At the r2SCAN meta-GGA level, HgZnS2 in P63mc shows a shear modulus (Hill average) of 22.35 GPa, a Young's modulus (Hill average) of 60.23 GPa, an elastic constant C11 of 90.68 GPa, an elastic constant C12 of 50.31 GPa and an elastic constant C13 of 47.85 GPa.

According to DFT (PBEsol), SrFe2TiO6 in R3 has a density of 5.166 g/cm³, a mean distance to the nearest neighbour of 1.981 Å, a lattice constant a of 5.230 Å, a lattice constant c of 13.97 Å and a mean distance from the Sr site to its 9 nearest neighbours of 2.656 Å.

According to GW (G0W0@LDA), Zn3SSe2 in #156 has a calculated band gap of 1.81 eV.

At the DFT (PBEsol) level, CoCuAl in Imma (at 8 GPa) shows a density of states within about 0.2 eV of the Fermi level of 0.598 states/eV per atom, a spin polarisation near the Fermi level of -33.20 % and a largest spin moment on one atom of 0.946 μB.

At the DFT (PBEsol) level, ScAlN2 in P4/mmm (-2% uniaxial strain along [100]) shows a volume of 9.8 Å³/atom.

At the HSE03 level, K2AuGaCl6 in Fm-3m shows a calculated band gap of 0.19 eV.

At the DFT (PBEsol) level, Ti2ZrHf2N5 in #139 (+0.75% biaxial strain in the (001) plane) shows a strain normal to the (001) plane of -0.315 %.

At the r2SCAN meta-GGA level, Sb in #221 (at 8 GPa) shows a mean Fermi velocity of 17.21 10⁵ m/s.

According to DFT (PBEsol), BiRuSr2O6 in #123 (on the lattice of Sr2RuNbO6) has a density of states within about 0.2 eV of the Fermi level of 0.337 states/eV per atom and a largest spin moment on one atom of 1.051 μB.

According to WC, W4Ag in I4/m has a density of states within about 0.2 eV of the Fermi level of 0.795 states/eV per atom.

As measured, SnS (Pnma) has a formation enthalpy of -100 kJ/mol (298 K). At the rev-vdW-DF2 level, TlI-type SnS shows an energy of formation of -0.59 eV/atom.

Measurements on WSSe (P3m1) find an optical gap of 1.89 eV (film, 1 layer, 4 K, reflectance contrast and photoluminescence). According to HSE06@PBE, 2H-WSSe has a calculated band gap of 1.22 eV.

When unstrained AgBr (phase not stated) is measured, the electron mass is 0.2897 m_e (polaron mass, at 5 K or lower, cyclotron resonance). At the DFT (PBE) level, B3 AgBr (+1% biaxial strain in the (001) plane) shows a mean electron mass of 0.21 m_e.

At the MACE-MPA-0+D3(BJ) (machine-learned potential) level, Sn2CaBaO6 in #123 shows a shear modulus (Hill average) of 83.94 GPa, a Young's modulus (Hill average) of 212.0 GPa, an elastic constant C11 of 279.5 GPa, an elastic constant C12 of 89.27 GPa, an elastic constant C13 of 79.39 GPa and an elastic constant C33 of 284.9 GPa.

Experiment gives Sc2Si2O7 (C2/m) a volume of 11.47 Å³/atom (diffraction). According to PET-OMAD-S (machine-learned potential), thortveitite (Sc2Si2O7) in #12 has a volume of 11.5 Å³/atom.

According to PET-OMAD-S (machine-learned potential), ordered PbS0.5Se0.5 in #166 (+1% biaxial strain in the (11-20) plane) has an energy relative to the unstrained cell of 1.466 meV/atom and a mean in-plane stress, positive in tension of 0.841 GPa.